We ran PBE on titanite-type CaSi2O5 and found that its volume is 10.4 Å³/atom. In experiments on it, the volume is 10.00 Å³/atom (diffraction).
When KAgLa2Se4 (Imma) is calculated with r2SCAN, the volume is 29.5 Å³/atom.